Computed values

* Sc2AlN3 in C2/m: DFT (LDA) m_h* (harmonic average over directions) 0.306 m_e
* orthorhombic Sc2BN3 in #71: DFT-PBE (remark: doubtful: the gap is so narrow that the bands may be inverted) m_h* (harmonic average over directions) 0.355 m_e
* monoclinic Mg3Cd4HgS8 in #6: GLLB-SC m_h* (harmonic average over directions) 0.565 m_e
* CaZn3O4 in Amm2: WC (remark: doubtful) m_h* (harmonic average over directions) 0.754 m_e
* rhombohedral PbAl2TiO6 in #155, 6 GPa: DFT-r2SCAN m_h* (harmonic average over directions) 1.469 m_e
* LuScSi2S7 in C2, at 8 GPa: PW91 m_h* (harmonic average over directions) 0.558 m_e
* SiC in P3m1, +3% uniaxial strain along [0001]: DFT-PBEsol m_h* (harmonic average over directions) 0.602 m_e, strain energy 15.01 meV/atom, uniaxial stress (tension positive) 15.22 GPa [experimental value: unstrained SiC (α, P63mc): hole mass 1 m_e (weighted average)]
* trigonal Zn3S2Se in #156, +3% equibiaxial strain in (0001): DFT-PBEsol m_h* (harmonic average over directions) 0.363 m_e, strain energy 15.13 meV/atom, mean biaxial stress (tension positive) 4.101 GPa
* defect chalcopyrite CdGa2Te4 in #82: rSCAN m_h* (harmonic average over directions) 0.233 m_e
* orthorhombic K2CuSb in #63: DFT-PBE m_h* (harmonic average over directions) 1.320 m_e
* cubic AlF3 in #221, +2% equibiaxial strain in (001): WC (remark: doubtful) m_h* (harmonic average over directions) 2.342 m_e
* monoclinic GaAl2BN4 in #6: DFT-r2SCAN m_h* (harmonic average over directions) 0.678 m_e
* InB2N2P in Cm: PW91 (remark: doubtful) m_h* (harmonic average over directions) 0.558 m_e
* tetragonal KNa2SbI6 in #83: DFT-PBE (remark: doubtful: the gap is so narrow that the bands may be inverted) m_h* (harmonic average over directions) 0.849 m_e
* monoclinic ordered WS0.75Se1.25 in #6, strained +1.2% in shear between [010] and [001]: GFN1-xTB (tight binding) m_h* (harmonic average over directions) 0.724 m_e, strain energy 0.126 meV/atom, shearing stress (τ) 0.185 GPa
* orthorhombic SnGe2SiO8 in #47, -2% uniaxial deformation along [010]: DFT-PBE m_h* (harmonic average over directions) 1.541 m_e, strain energy 5.271 meV/atom, uniaxial stress (tension positive) -8.007 GPa
* tetragonal BaPbSn2O6 in #123, +0.5% uniaxial deformation along [001]: DFT-r2SCAN (remark: doubtful) m_h* (harmonic average over directions) 1.443 m_e
* tetragonal ordered Sc0.5In0.5N in #123, -1.5% uniaxial deformation along [001]: WC (remark: doubtful) m_h* (harmonic average over directions) 0.577 m_e
* tetragonal Li2SrSnS4 in #121, +2.4% uniaxial deformation along [100]: DFT-r2SCAN m_h* (harmonic average over directions) 0.848 m_e, strain energy 2.598 meV/atom, uniaxial stress (tension positive) 1.542 GPa
* rhombohedral B5NP4 in #160: DFT-PBE m_h* (harmonic average over directions) 0.337 m_e
* wurtzite InP in #186: r2SCAN+D3(BJ) m_h* (harmonic average over directions) 0.182 m_e [experimental value: InP (P63mc): hole mass 0.81 m_e (nanostructure, along c, magneto-photoluminescence up to 29 T)]
* rhombohedral NaSr3BiO6 in #167, +2.4% [1-100] uniaxial strain, lateral dimensions fixed: DFT-PBE (remark: doubtful) m_h* (harmonic average over directions) 2.633 m_e
* monoclinic SnSi3CGe3 in #8, -2.25% equibiaxial strain in (001): GLLB-SC m_h* (harmonic average over directions) 0.188 m_e
* Bi5SbSeTe8, sheet, -2% biaxial strain in its plane: DFT-PBEsol m_h* (harmonic average over directions) 0.308 m_e, strain energy 6.202 meV/atom, average in-plane stress σ_2D (+ tensile, − compressive) -1.592 N/m